According to PBE, Co₃Te₄ [Fd3̄m] has a mean atomic volume of 21.0 Å³/atom.
At the rSCAN level, TiSiC₂ [P6₃mc] (remark: doubtful: it includes the strain energy of another functional's geometry) shows a formation energy per atom of -0.23 eV/atom.
At the PBE level, Ca₄ZnO₅ [I4/mmm] shows a formation energy per atom of -2.57 eV/atom.
According to PBEsol, PbBi₂RuO₆ [Pmm2] (12 GPa) has a mean density of states in a window of roughly ±0.2 eV centred on EF of 0.340 states/eV per atom.
According to PET-MAD-S 1.6 (machine-learned potential), SnGeSeTe [Pmm2] (+1.5% biaxial strain in the (001) plane) (remark: without LO-TO splitting) has a maximum zone-center phonon frequency (no LO-TO splitting) of 166 cm-1.
According to PBEsol, AuZn₂ [I4/mmm] has a mean atomic volume of 15.0 Å³/atom.
Experimentally, ScN (Fm-3m) has a band gap of 0.9 eV. According to HSE03, h-ScN [P63/mmc] has a computed band gap Eg of 1.23 eV.
At the GLLB-SC level, ordered BaZr₀.₅Ti₀.₅O₃ [Pmm2] (6 GPa) (remark: doubtful) shows a hole effective mass (harmonic mean over directions) of 1.496 m₀.
At the LDA level, Al₃B₅As₈ [Pm] shows a mean density of states in a window of roughly ±0.4 eV centred on EF of 0.235 states/eV per atom.
According to MACE-MPA-0 (machine-learned potential), Li₂AgAl₃O₆ [C2/m] (biaxial ε∥ = -0.8%, (001) plane) has a mean atomic volume of 9.4 Å³/atom.
According to PET-OMat-S (machine-learned potential), Mg3ZnO4 [Pmm2] (-0.75% biaxial strain in the (010) plane) has a mean atomic volume of 11.4 Å³/atom.
At the PBEsol level, NaAlSi [P4/nmm] (-0.75% strain applied along the [001] axis) shows a mean density of states in a window of roughly ±0.2 eV centred on EF of 0.139 states/eV per atom.
According to PBEsol, MoRu [P6̄m2] (2.5 GPa) has a mean atomic volume of 14.2 Å³/atom.
At the LDA level, ordered AlTa₀.₅Nb₀.₅N₂O [P1] shows an electron effective mass m* of 3.04 m₀.
Experiment gives WO3 (P4/nmm) a = 5.303, c = 3.935 Å (diffraction). Experiment gives WO3 (P21/c) a density of 7.16 g/cm³. According to PBE, tetragonal WO₃ [P4/nmm] has a cell parameter a of 5.366 Å, a lattice constant c of 3.984 Å, a ρ of 6.712 g/cm3, an average nearest-neighbor distance of 1.841 Å and a largest O–ligand distance in the first coordination shell of 1.914 Å.
According to LAK, Ca2PbH6 [P-3m1] (remark: doubtful: the gap is so narrow that the bands may be crossed or inverted) has a computed min. direct gap of 2.691 eV.
At the HSE06@PBE level, ordered Mg₀.₅Cd₀.₅SnO₃ [R3] (+3% strain applied along the [0001] axis) shows a computed min. direct gap of 3.407 eV.
According to r2SCAN, WMoNi₅Ir [Amm2] has a ρ of 13.02 g/cm3, an average nearest-neighbor distance of 2.518 Å, a cell parameter a of 4.262 Å, a b-axis lattice constant of 5.153 Å, a lattice constant c of 8.892 Å and a ⟨d⟩ from the Ni site to its 12 NNs of 2.582 Å.
According to LDA, ordered In₂S₂.₅Se₀.₅ [C2] (-0.5% strain applied along the [100] axis) has a strain-induced change in total energy of 0.131 meV/atom and a uniaxial normal stress (compression negative) of -0.384 GPa.
According to PET-OMAD-S (machine-learned potential), HgBeS₂ [P6₃mc] has a C44 of 30.01 GPa, a νH of 0.310, an isotropic aggregate VP of 4.263 km/s, a vt (polycrystal) of 2.238 km/s and a θD from elastic constants of 278.8 K.
At the PET-MAD-S 1.6 (machine-learned potential) level, NbTa5IrPt [Pmm2] (-1% biaxial strain in the (100) plane) shows a strain-induced change in total energy of 4.001 meV/atom and an average in-plane normal stress (+ tensile, − compressive) of -3.870 GPa.
At the PBEsol level, CoAu₂Cu [C2/m] (under +4.5% shear between [100] and [010]) shows an average nearest-neighbor distance of 2.633 Å, a distance from copper to the closest atom in its first coordination shell of 2.648 Å and a largest Cu–ligand distance in the first coordination shell of 2.833 Å.
At the PBE level, a nanosheet of BiSbSeTe₂ (-1.5% in-plane biaxial strain) (remark: doubtful) shows a conduction band minimum below the vacuum level of 4.33 eV.
According to Stillinger-Weber (force field), ordered Cd₀.₅Zn₀.₅S₀.₅Se₀.₅ [P3m1] (biaxial ε∥ = +1%, (0001) plane) has a strain-induced change in total energy of 2.025 meV/atom and an average in-plane normal stress (+ tensile, − compressive) of 1.364 GPa.